Calculated properties

Crystal & Space group & Case & lab value & Functional & Remark & Result \\
\hline
Ge$_{3}$C$_{2}$S$_{2}$ & P3 & +2% isotropic strain within the (0001) plane & - & AM05 & - & electronic density of states near the Fermi level (within about 0.4 eV) 0.172 states/eV per atom \\
Sn2Ge7Si & R3m & - & - & DFT (PBEsol) & - & calculated VBM–CBM gap 0.0 eV \\
Pb$_{2}$HfTiO$_{6}$ & P4mm & - & - & DFT-LDA & - & calculated minimum direct band gap 2.780 eV \\
Mg2GeSiO6 & R3 & - & - & PBEsol0 & - & calculated VBM–CBM gap 7.0 eV \\
ScGe$_{2}$BiSe$_{5}$ & P3m1 & -1% isotropic strain within the (0001) plane & - & rev-vdW-DF2 & doubtful: the average over energy may be far from the value at the Fermi level itself, and can even change the other way & electronic density of states near the Fermi level (within about 0.2 eV) 0.240 states/eV per atom \\
AuNi$_{6}$Al & P4/mmm & - & - & EAM (force field) & - & bulk modulus B$_{0}$ 125 GPa \\
ordered W$_{0.25}$Mo$_{0.75}$S$_{2}$ & Imm2 & - & - & rev-vdW-DF2 & doubtful & CBM effective mass 0.61 m₀ \\
GaAlO$_{3}$ & R-3 & - & - & rSCAN & - & CBM effective mass 0.33 m₀ \\
Li$_{3}$PS$_{2}$Se$_{2}$ & Fmm2 & under uniaxial strain of -4.5% in the [001] direction, other dimensions fixed & - & DFT (PBE) & - & calculated minimum direct band gap 1.643 eV \\
GaAlSb2 & P-4m2 & - & - & DFT (PBE) & - & shear modulus (VRH average) 29.52 GPa; VRH Young's modulus 73.12 GPa; single-crystal elastic constant C11 90.70 GPa; single-crystal elastic constant C12 16.61 GPa; single-crystal elastic constant C13 32.61 GPa \\
YScN$_{2}$ & C2/m & -0.8% uniaxial strain parallel to [100] & - & DFT (PBEsol) & - & mean atomic volume 13 Å^3/atom \\
NbWS$_{4}$ & Cm & -3% uniaxial strain parallel to [010] & - & GFN1-xTB (tight binding) & - & electronic density of states near the Fermi level (within about 0.2 eV) 0.639 states/eV per atom; strain-induced change in total energy 6.819 meV atom⁻¹; σ (uniaxial, tension positive) -4.997 GPa \\
NbTi3C4 & Pmmm & -2.4% biaxial strain in the (001) plane & - & AM05 & doubtful: the k-mesh, or the interpolation on it, may be too coarse & electronic density of states near the Fermi level (within about 0.2 eV) 0.244 states/eV per atom \\
CdZn$_{2}$O$_{3}$ & I-4m2 & (001) in-plane biaxial strain of +1.5%, no out-of-plane cell relaxation & - & DFT-LDA & - & strain-induced change in total energy 4.979 meV atom⁻¹; average in-plane stress (σ$_{xx}$ + σ$_{yy}$)/2 (tensile > 0) 4.157 GPa \\
Sc3Al2N5 & I4/mmm & - & - & DFT (PBEsol) & - & mean atomic volume 10 Å^3/atom \\
TlGaPAs & Pmm2 & with the lattice vectors of InGaPAs & - & DFT (PBEsol) & - & mean distance to the closest neighbouring atom 2.439 Å; mean distance between the thallium site and the 4 closest atoms 2.591 Å \\
face-centered cubic Pt & - & - & volume = 15.09 Å³/atom (diffraction) & DFT (PBEsol) & - & mean atomic volume 15 Å^3/atom \\
Ca$_{2}$BiNbO$_{6}$ & I4/m & - & - & DFT (PBEsol) & - & hole eff. mass (directional harmonic avg.) 0.439 m₀ \\
Ge3Si & P63mc & -0.8% biaxial strain in the (0001) plane & - & HSEsol & - & calculated minimum direct band gap 0.960 eV \\
AuInCr$_{4}$S$_{8}$ & F-43m & - & - & DFT-LDA & doubtful: it includes the strain energy of another functional's geometry & enthalpy of formation -0.6 eV per atom \\
H2ZrTeO6 & R-3 & - & - & MACE-MPA-0 (machine-learned potential) & - & enthalpy of formation -1.6 eV per atom \\
ordered Hf$_{0.5}$Zr$_{0.5}$C & R-3m & +3.6% shear, axes [0001] and [1-100] & - & DFT (PBEsol) & - & mean distance to the closest neighbouring atom 2.296 Å; smallest first-neighbour distance of zirconium 2.308 Å; maximum first-shell bond length around zirconium 2.372 Å \\
LaSi$_{2}$TaO$_{8}$ & I-4m2 & - & - & DFT (PBEsol) & - & enthalpy of formation -3.0 eV per atom \\
Ga3TeSeS & - & sheet, +1.5% biaxial strain in its plane & - & DFT-LDA & - & valence band maximum below the vacuum level 5.8 eV \\
InAl$_{2}$PAs$_{2}$ & Imm2 & - & - & GW (G₀W₀@PBE) & - & calculated minimum direct band gap 2.094 eV \\
CoZnO$_{2}$ & P3m1 & - & - & DFT (PBE) & not the ground state & mean atomic volume 12 Å^3/atom \\
SrBaTi$_{2}$O$_{6}$ & Fm-3m & - & - & DFT (PBEsol) & - & mean atomic volume 12 Å^3/atom \\
Pb2BiTaO6 & Amm2 & +1.12% shear strain between [001] and [100] & - & hybrid DFT (HSE06) & - & calculated VBM–CBM gap 2.5 eV \\
Sn3Ge3N8 & Pm & -0.75% biaxial strain in the (001) plane & - & DFT (PBEsol) & - & strain-induced change in total energy 0.997 meV atom⁻¹; average in-plane stress (σ$_{xx}$ + σ$_{yy}$)/2 (tensile > 0) -1.372 GPa \\
Si$_{2}$N$_{2}$O & Cmc2$_{1}$ & +3% isotropic strain within the (100) plane & unstrained Si2N2O (Cmc21): volume = 11.70 Å³/atom (diffraction) & DFT (PBEsol) & - & mean atomic volume 13 Å^3/atom \\
GaAs & P6$_{3}$/mmc & - & GaAs (F-43m): formation enthalpy = -17.7 kcal/mol, or -0.384 eV/atom (298 K) & PBE+D3(BJ) & - & enthalpy of formation 0.0 eV per atom \\
Rh$_{3}$Pd$_{2}$Ni$_{2}$ & R3m & - & - & DFT (PBE) & - & mean atomic volume 14 Å^3/atom \\